Simulation summary

According to PET-OMat-S (machine-learned potential), PdCo2RuSi8 [Pmmm] has a volume of 14.2 Å^3/atom.
At the DFT (r2SCAN) level, ordered Ge0.625Si0.375 [P3m1] (ε_biax = +1.2% in the (0001) plane) shows a volume of 22.1 Å^3/atom.
At the DFT-PBEsol level, C14 Mn2Ta shows a volume of 12.7 Å^3/atom. When it is measured, the volume is 13.26 Å³/atom (diffraction).
According to DFT-PBEsol, AgMo [Cmmm] (uniaxial strain ε = +1% along [001]) has a volume of 15.7 Å^3/atom.
According to DFT-PBE, SiCO4 [C2221] (external pressure of 5 GPa) has a volume of 9.8 Å^3/atom.
At the DFT-PBEsol level, Ni2Co2Zr3Sr3 [Cm] (ε_biax = -0.5% in the (100) plane) shows a volume of 22.7 Å^3/atom.
At the MACE-MPA-0 (machine-learned potential) level, Sn2PbSi [Pmm2] (+1.5% biaxial strain in the (001) plane) shows a volume of 33.0 Å^3/atom.
At the DFT-PBEsol level, PbAsO3 [Fm-3m] (external pressure of 4 GPa) shows a volume of 12.1 Å^3/atom.